CuS2Br6 (space group P-1) was studied in r2SCAN+rVV10, where its volume equals 27 Å³ per atom.
NaH (space group F-43m) was studied in r²SCAN, where its volume equals 17 Å³ per atom. In experiments on NaH (Fm-3m), the volume is 14.53 Å³/atom (diffraction).
Within r²SCAN, TaMnSi (space group P-62m) is found to have a volume of 14 Å³ per atom.
Within r2SCAN+rVV10, CdMoBr6 (space group C2) is found to have a volume of 30 Å³ per atom.
PdPtF6 (space group R-3) was studied in PBE, where its volume equals 14 Å³ per atom. When it is measured, the volume is 13.11 Å³/atom (diffraction).
Zr5Nb (space group P-62m) was studied in r²SCAN, where its volume equals 23 Å³ per atom.
Within r²SCAN, Ba5O(O2)3(OH)2 (space group P1) is found to have a volume of 16 Å³ per atom.
Within r²SCAN, G-lanthanum pyrosilicate is found to have a volume of 14 Å³ per atom. Experiment gives La2Si2O7 (P-1) a volume of 13.17 Å³/atom (diffraction).
Within r2SCAN+rVV10, Al3PS3 (space group Cc) is found to have a volume of 21 Å³ per atom.
Within r²SCAN, MgOsSi (space group Pnma) is found to have a volume of 15 Å³ per atom.
AuPH (space group C2/c) was studied in r²SCAN, where its volume equals 31 Å³ per atom.
Within r²SCAN, LiAlSiS4 (space group I-4) is found to have a volume of 21 Å³ per atom.
Within r2SCAN+rVV10, TlInSb2O8 (space group C2) is found to have a volume of 12 Å³ per atom.
ThMnGa3 (space group P42/mmc) was studied in r²SCAN, where its volume equals 19 Å³ per atom.
Within r²SCAN, CaPm2Al2O7 (space group I4/mmm) is found to have a volume of 11 Å³ per atom.
Within r²SCAN, ThOF (space group P4/nmm) is found to have a volume of 16 Å³ per atom.